Computed values

According to PET-MAD-S 1.6 (machine-learned potential), Pt4Ag2InGa in P4/mmm (-2% biaxial strain in the (001) plane) has a V/N of 15.9 Å³/atom. At the DFT (PBEsol) level, V6NiBi2 in P-62m shows a softest optical mode frequency at q = 0 (negative if unstable) of -27.58 cm-1. At the DFT (PBEsol) level, Cr2Co3Sn2 in R3m (-1% biaxial strain in the (0001) plane) shows a DOS within ~0.2 eV of E_F of 1.043 states/eV per atom, a degree of spin polarisation around E_F of 92.99 %, a largest local magnetic moment (spin contribution) of 2.449 μ_B, a strain energy of 2.988 meV/atom and an avg. in-plane stress (+ = tension) of -3.337 GPa. According to HSE06 hybrid DFT, GeSe2 in I-42d (+2.4% biaxial strain in the (001) plane) has an out-of-plane strain ε_⊥ for the (001) orientation of -2.365 %. At the r2SCAN-L level, SbB3N4 in Cm shows a DOS within ~0.2 eV of E_F of 0.174 states/eV per atom. According to optB86b-vdW, Cr2Ir in Fd-3m has a DOS within ~0.2 eV of E_F of 0.776 states/eV per atom. At the r2SCAN meta-GGA level, In5Sn2 in C2/m (+1.5% uniaxial strain along [100]) shows a longest Sn bond length in the first coordination shell of 3.452 Å and a ⟨ε_⊥⟩ of -0.475 %. At the HSE06 hybrid DFT level, ordered MnIn0.5Al0.5 in P4/mmm (remark: doubtful: the cells may differ in a second way, such as a distortion that only some of them made, so their differences needn't come from the stated change) shows a largest local magnetic moment (spin contribution) of 3.691 μ_B. At the PBE0 level, TiSn2PtSe8 in P2/m shows a calculated band gap of 1.29 eV. At the PET-OMAD-S (machine-learned potential) level, Sr2In in P-62m (remark: without LO-TO splitting) shows an ω_max(Γ) of 119 cm-1. According to TM, Hf3SnC4 in Pm (on the lattice of Ge3SnC4) has a DOS within ~0.2 eV of E_F of 0.526 states/eV per atom. According to DFT (PBEsol), Fe2CoPt2Ni3 in Pmmm (at 4 GPa) has a DOS within ~0.2 eV of E_F of 0.682 states/eV per atom, a degree of spin polarisation around E_F of -42.92 % and a largest local magnetic moment (spin contribution) of 2.896 μ_B. At the MACE-MPA-0 (machine-learned potential) level, CoAuAgIn in F-43m (remark: not the ground state) shows an elastic modulus C11 of 103.9 GPa, an elastic modulus C12 of 111.3 GPa and an elastic modulus C44 of 47.02 GPa. At the r2SCAN meta-GGA level, BaSrZr2O6 in R3m shows a calculated minimum direct band gap of 3.801 eV. At the WC level, Cu2CdGeS4 in P1 shows a hole eff. mass (directional harmonic avg.) of 0.325 m_e. At the PET-OMat-S (machine-learned potential) level, Al6BP7 in R3m shows a softest optical mode frequency at q = 0 (negative if unstable) of 57.13 cm-1. At the DFT (PBEsol) level, Ba2PdSe in R-3m (remark: without LO-TO splitting) shows an ω_max(Γ) of 120 cm-1. According to DFT (PBEsol), Ag7Ge in Fm-3m (+1% biaxial strain in the (001) plane, other dimensions held) has a calculated band gap of 0.00 eV. At the BEEF-vdW level, SeO2 (selenium dioxide) in I4_1/amd shows a V/N of 13.6 Å³/atom. Experimentally, SeO2 (P42/mbc) has a volume of 14.58 Å³/atom (139 K, diffraction). At the PET-OMat-S (machine-learned potential) level, Ta3VC4 in Pm-3m shows a V/N of 10.8 Å³/atom. According to rVV10, C10H4Cl5NO2S in P-1 (-2% uniaxial strain along [001]) has a softest optical mode frequency at q = 0 (negative if unstable) of 35.62 cm-1. At the PET-OMAD-S (machine-learned potential) level, CsGeBiI6 in P312 shows an elastic modulus C44 of 4.01 GPa, a ν_VRH of 0.354, an aggregate compressional wave velocity V_P of 1.684 km s⁻¹, a S-wave velocity of the polycrystalline material of 0.800 km s⁻¹ and a Debye temperature (elastic) of 73.23 K. According to DFT-LDA, C2As2F12N2Te4 in P2_1/c (at 8 GPa) (remark: doubtful) has a hole eff. mass (directional harmonic avg.) of 1.218 m_e. At the DFT (PBEsol) level, Cs2LiCrF6 in P-3m1 shows a net magnetization of 0.30 Bohr magnetons per atom.